Computed values

Formula; Symmetry; System; measured; Method; Remark; Result
ReNi5Al; P4/mmm; -; -; TM; doubtful: it includes the strain energy of another functional's geometry; ΔEf 0.05 eV per atom
FeNi9Zn2; P4/mmm; -; -; PBEsol; -; "N(E) within ~0.4 eV of EF 1.067 states/eV per atom; spin polarization near the Fermi level -33.65 %; maximum local spin moment 2.627 Bohr magnetons"
C₁₄H₁₈Ag₂Cl₄As₂; C2/m, no. 12; -; -; HISS; -; theoretical band gap Eg 0.00 eV
Mg4Cd4Te3SSe4; P1; -; -; PET-OMat-S (machine-learned potential); -; B0 31 GPa
PbTiO3; Amm2; -; PbTiO3 (P4mm): volume 12.68 Å³/atom (298 K, diffraction); PBEsol; -; cell volume per atom 12.4 Å3/atom
CrFCl₂; Immm, no. 71; -; -; rev-vdW-DF2; -; "mh* (harmonic average over directions) 3.318 m0; maximum local spin moment 2.823 Bohr magnetons"
ScZrP₂; R3̄m, no. 166; +1.2% uniaxial deformation along [0001]; -; SG4; -; cell volume per atom 18.0 Å3/atom
Zr₃Au₂In; P4/mmm, no. 123; -; -; PET-MAD-S 1.6 (machine-learned potential); -; "C44 57.68 GPa; isotropic Poisson ratio (VRH) 0.359; vL (polycrystal) 3.698 km/s; aggregate shear-wave velocity VS 1.734 km/s; θD from elastic constants 212.9 K"